Computed values

PBE predicts that CHfNTa (No. 123) has a theoretical band gap of 0.00 eV.
Experimentally, unstrained BeO (wurtzite, P63mc) has a band gap of 10.59 eV. HSE06 gives β-beryllia (+1.5% shear deformation between [100] and [001]) a theoretical band gap of 9.10 eV.
As measured, CdS (F-43m) has a band gap of 2.4 eV (zincblende, 300 K, direct). HSE06 predicts that zinc-blende cadmium(II) sulfide (No. 216) has a theoretical band gap of 1.87 eV.
As measured, SrCl2 (Fm-3m) has a band gap of 7.5 eV (Cl K and L2). PBEsol gives fluorite-type strontium chloride (No. 225) a theoretical band gap of 5.23 eV.
LDA predicts that Cl6Cs2NaSb double perovskite has a theoretical band gap of 2.90 eV.
LDA gives GeC (germanium carbide) (No. 166) a theoretical band gap of 0.47 eV.
r²SCAN predicts that GeIrRuV (No. 99) has a theoretical band gap of 0.00 eV.
As measured, Au2Bi (Fd-3m) has a band gap of 0 eV (a metal, no gap). HSEsol gives Au2Bi (No. 227) a theoretical band gap of 0.00 eV.
LDA gives AlCu2Pt (No. 119) a theoretical band gap of 0.00 eV.
Experiment gives Mo3Ir (Pm-3n) a band gap of 0 eV (a metal, no gap). PBEsol predicts that Mo3Ir (P-6m2) has a theoretical band gap of 0.00 eV.
Measurements on unstrained Cu2O (cuprite, Pn-3m) find a band gap of 2.17 eV. SCAN predicts that Cu2O (dicopper oxide) (No. 224) ((001) in-plane biaxial strain of -1.5%, no out-of-plane cell relaxation) has a theoretical band gap of 0.87 eV.
HSE06@PBE predicts that OSe3Sr4 (No. 221) has a theoretical band gap of 3.31 eV.